First-principles data

## cubic BaZrO3, Sn on the Zr site (Sn_Zr), 1 of 8 replaced
LDA results
calculated largest eigenvalue gap in the neighborhood of the Fermi level: 3.279 eV
calculated HOMO-LUMO energy gap ΔE_HL: 3.279 eV
lab value: undoped BaZrO3 (perovskite, Pm-3m): band gap 5.0 eV (powder, optical spectroscopy)

## monoclinic AlB5N6 (No. 8)
HSE06@PBE results
calculated largest eigenvalue gap in the neighborhood of the Fermi level: 6.030 eV
calculated HOMO-LUMO energy gap ΔE_HL: 6.030 eV

## monoclinic K6Si2O7 (No. 14), neutral O vacancy (V_O) (site 4 of 4), 30 atoms/cell
HSE results
calculated largest eigenvalue gap in the neighborhood of the Fermi level: 3.268 eV
calculated HOMO-LUMO energy gap ΔE_HL: 3.268 eV

## monoclinic Cd2HgS2Se (No. 8), neutral S vacancy (V_S) (next to 3 Cd and 1 Hg), 36 atoms/cell
HSE06@PBE results
calculated largest eigenvalue gap in the neighborhood of the Fermi level: 1.939 eV
calculated HOMO-LUMO energy gap ΔE_HL: 1.939 eV

## hexagonal MoSeTe (No. 187), neutral Te on the Se site (Te_Se), 24 atoms/cell
HSE06@PBE results
calculated largest eigenvalue gap in the neighborhood of the Fermi level: 1.125 eV
calculated HOMO-LUMO energy gap ΔE_HL: 1.125 eV

## orthorhombic K2MnS2 (No. 72)
r²SCAN results
remark: not the ground state
calculated largest eigenvalue gap in the neighborhood of the Fermi level: 1.924 eV
calculated HOMO-LUMO energy gap ΔE_HL: 1.924 eV

## B3 AlSb, Te on the Sb site (Te_Sb), 25% Te substitution
PBEsol+D3(BJ) results
calculated largest eigenvalue gap in the neighborhood of the Fermi level: 1.016 eV
calculated HOMO-LUMO energy gap ΔE_HL: 0.000 eV
lab value: undoped AlSb (zincblende, F-43m): band gap 1.6 eV (0 K)

## SrCdF4 (R-3m), Ag substituting for Sr, 1 in 4
HSE06@PBE results
remark: doubtful
calculated largest eigenvalue gap in the neighborhood of the Fermi level: 2.612 eV

## tetragonal HfTiO4 (No. 113), Zr on the Hf site (Zr_Hf), 1 of 4 replaced
GLLB-SC results
calculated largest eigenvalue gap in the neighborhood of the Fermi level: 4.500 eV
calculated HOMO-LUMO energy gap ΔE_HL: 4.500 eV
lab value: HfTiO4 (orthorhombic, Pbcn): optical gap 3.42 eV (film, annealed, indirect allowed transition, XPS Hf:Ti 0.38:0.62, optical absorption)

## orthorhombic SiGe7 (No. 35), neutral Si on the Ge site (Si_Ge) (site 2 of 4), 32-atom simulation cell, -1% equibiaxial strain parallel to (110)
HSE results
calculated largest eigenvalue gap in the neighborhood of the Fermi level: 0.765 eV
calculated HOMO-LUMO energy gap ΔE_HL: 0.765 eV

## triclinic KNaLi6Pb2O8 (No. 1), Mg on the Li site (Mg_Li) (site 5 of 6), 1 of 12 replaced
GGA-PBEsol results
calculated largest eigenvalue gap in the neighborhood of the Fermi level: 1.755 eV
calculated HOMO-LUMO energy gap ΔE_HL: 0.000 eV

## trigonal BaMg2Bi2 (No. 164), neutral F interstitial (F_i), 30-atom simulation cell, +1.5% equibiaxial strain parallel to (0001)
PBE+D3 results
calculated largest eigenvalue gap in the neighborhood of the Fermi level: 0.497 eV
calculated HOMO-LUMO energy gap ΔE_HL: 0.000 eV